DFT results

We ran r2SCAN meta-GGA on the monoclinic ThZr5C2N4(001) surface [P21/m] and found that its surface energy σ is 1.0 J m⁻². When cubic tin molybdenum oxide (SnMoO4) [P213] is calculated with derived from HSE06, and from the study of self-trapping (r2SCAN, with the carrier's self-interaction removed), with any spin-orbit correction, the computed self-trapped electron level above the VBM (any SOC correction included in the gap) is 2.03 eV. When the tetragonal Ti-Cu-Au-In compound TiCuAuIn(112) surface [I-4m2] is calculated with r2SCAN meta-GGA, the H2 adsorption energy ΔE_ads in the molecular state from r2SCAN is -0.41 eV. We ran r2SCAN meta-GGA on monoclinic potassium mercury aluminum oxide (KHg2AlO4) [P2/c] and found that its net spin moment is 0.0 Bohr magnetons per atom. When the tetragonal MgSO4(112) surface [I41/a] is calculated with r2SCAN meta-GGA, the surface energy σ is 0.1 J m⁻². We ran RPBE on the trigonal Ba21OSe6S8F12(2-1-14) surface [P-31m] and found that its H adsorption energy (RPBE) is 0.33 eV. When half-Heusler ScAuSn is calculated with DFT (PBEsol), the heat of formation is -0.8 eV/atom. When W3CrTc8Si4 [Pm-3m] is calculated with r2SCAN meta-GGA, the V/N is 14 Å3/atom. In experiments on ZnO (P63mc), the work function is 4.4 eV ((100) face, 100 K, photoemission). When a (100) slab of orthorhombic zinc oxide (ZnO) [Immm] is calculated with r2SCAN meta-GGA, the electron work function is 4.7 eV. When NaLi4CuAs2 [R3m] is calculated with r2SCAN meta-GGA, the V/N is 15 Å3/atom. We ran r2SCAN+D4 on monoclinic silver molybdenum telluride (AgMo6Te6) [C2/m] and found that its G is 17 GPa and its Young's modulus (Y) is 43 GPa. When orthorhombic CuCdGeO4 [Pnma] is calculated with HSE06 hybrid DFT, the heat of formation is -1.3 eV/atom. When monoclinic lithium aluminum titanium oxide (Li8Al8TiO18) [C2/m] is calculated with r2SCAN meta-GGA, the theoretical density is 3.43 g/cm³, the decomposition energy (negative if stable) is 35 meV per atom and the cohesive energy (E_coh) is 5.75 eV/atom. When monoclinic ZnSnSbAs [Cc] is calculated with HSE06 hybrid DFT, the computed smallest direct gap is 0.52 eV and the bandgap calculated with spin–orbit coupling (SOC) is 0.37 eV. We ran r2SCAN+rVV10 on the (001) surface of Cs2AuH2 [P4/mnc] and found that its electron work function is 2.3 eV. We ran r2SCAN meta-GGA on orthorhombic manganese iron silicide (Mn3Fe9Si4) [Amm2] and found that its V/N is 12 Å3/atom. We ran r2SCAN+U on Ni5O2(OH)4F2 [P2/m] and found that its ⟨γ⟩_Wulff is 0.53 J m⁻², its surface area fraction of the dominant form on the equilibrium crystal shape is 32 %, its particle flatness (Wulff model) is 1.28, its Wulff shape elongation is 1.9, its sphericity Ψ of the equilibrium particle shape is 0.83 and its ΔE_f (5 nm particle) is -1.345 eV/atom. When triclinic magnesium technetium nitride (Mg5Tc2N8) [P1] is calculated with r2SCAN meta-GGA, the V/N is 14 Å3/atom. When tetragonal Cu3PS4 [I-42m] is calculated with HSE06 hybrid DFT, the computed E_g is 2.1 eV. We ran r2SCAN meta-GGA on orthorhombic Ti2Si3S [Cmcm] and found that its V/N is 15 Å3/atom. When rhombohedral RbSn2CN3H6Br6 [R3] is calculated with r2SCAN+rVV10, the net spin moment is 0.0 Bohr magnetons per atom. We ran r2SCAN+rVV10 on triclinic Bi7As9O23 [P1] and found that its V/N is 15 Å3/atom. In experiments on PbZrO3 (Pbam), the density is 8.3 g/cm³. We ran r2SCAN meta-GGA on monoclinic lead zirconium oxide (PbZrO3) [P21/c] and found that its theoretical density is 7.48 g/cm³, its decomposition energy (negative if stable) is 45 meV per atom and its cohesive energy (E_coh) is 6.11 eV/atom. When orthorhombic cadmium sulfide (CdS2) [Pbca] is calculated with r2SCAN+rVV10, the theoretical density is 4.59 g/cm³, the decomposition energy (negative if stable) is 46 meV per atom and the cohesive energy (E_coh) is 2.97 eV/atom. When ludwigite-type Mg2InO2(BO3) is calculated with HSE06 hybrid DFT, the computed smallest direct gap is 5.17 eV. When monoclinic tungsten rhenium oxide (W3Re2O16) [C2] is calculated with r2SCAN+U+rVV10, the theoretical density is 6.58 g/cm³ and the decomposition energy (negative if stable) is 35 meV per atom. When a neutral Zr vacancy in ZrNbO4 [C2/m] (Zr-rich) is calculated with r2SCAN meta-GGA, the energy of formation is 4.4 eV. We ran r2SCAN meta-GGA on the tetragonal Y2CO(001) surface [I41/amd] and found that its electron work function is 2.7 eV. Measurements on SnHPO3 (Cc) find a volume of 14.62 Å³/atom (295 K, diffraction). When monoclinic SnHPO3 [Cc] is calculated with r2SCAN meta-GGA, the V/N is 15 Å3/atom. When orthorhombic silver gold scandium oxide (AgAu2Sc3O6) [Cmcm] is calculated with HSE06 hybrid DFT, the net spin moment is 0.0 Bohr magnetons per atom. We ran r2SCAN+rVV10 on the (10-11) surface of In2Ge2TeSe [R3m] and found that its surface energy σ is 0.6 J m⁻². When monoclinic neodymium titanium oxide (Nd2Ti3O9) [Cm] is calculated with HSE06 hybrid DFT (remark: 4f levels left out), the computed smallest direct gap is 3.90 eV.